Computed values

With PBE, we obtain for Ga incorporated on the In sublattice (Ga_In) (next to 1 As and 3 P) in In₆P₅As [C222] (on 1 of 12 sublattice sites) a calculated widest DOS gap near the Fermi level EF of 0.298 eV and a calculated energy gap between occupied and unoccupied states of 0.298 eV.
With HSEsol, we obtain for TiSiO₄ (100) [Cmmm] (t_film = 12.5 Å) a calculated electronic band gap of 2.74 eV.
Calculations on ordered CdS₀.₂Te₀.₈ [Cm] with LDA yield a calculated energy gap between occupied and unoccupied states of 0.079 eV.
With RPBE, we obtain for Mg₂Si (110) [Fm3̄m] (t_film = 4.5 Å) (remark: doubtful: it includes the strain energy of another functional's geometry) a surface formation energy of 0.67 J m⁻².
Calculations on a neutral S interstitial in CuS2 [Pa-3] (24-atom cell, S-rich) with PBEsol yield an E_form of 2.67 eV.
With PBE0@PBE, we obtain for ordered Mg₀.₅Zn₀.₅O [Cm] a calculated lowest direct band-gap energy E_dir of 4.442 eV. When Mg0.5Zn0.5O (alloy, P63mc) is measured, the band gap is 4.5 eV (film).
Calculations on cubic GaN (110) (t_film = 20.7 Å) with PBEsol yield a valence band maximum below the vacuum level of 5.82 eV. When GaN (P63mc) is measured, the ionisation energy is 7.5 eV (p-type; sum of electron affinity and band gap).
Calculations on wurtzite CdTe (112̄0) (t_film = 7.0 Å) with RPBE+D3 yield an electron affinity χ of 3.58 eV. In experiments on CdTe (zinc blende, F-43m), the electron affinity is 4.3 eV.
Calculations on orthorhombic ZnGeN₂ [Pna2₁] with PBEsol+D3 (remark: doubtful: it includes the strain energy of another functional's geometry) yield a ΔEf of -0.50 eV atom⁻¹.
Calculations on the (11-20) surface of Na6SbBi [P-6m2] (13.4 Å film) with HSE06 yield a calculated lowest direct band-gap energy E_dir of 0.466 eV.
Calculations on the neutral Nb vacancy (V_Nb) in Ta₂NbN₃ [Pmc2₁] (pure-element reservoirs, 24-atom supercell) with PET-OMat-S (machine-learned potential) yield an E_form of 3.18 eV.
Calculations on Bi incorporated on the Te sublattice (Bi_Te) (site 1 of 2) in Mo₂SSeTe₂ [P3m1] (on 1 of 8 sublattice sites) with PBE+D3(BJ) yield a substitutional energy of 1.08 eV.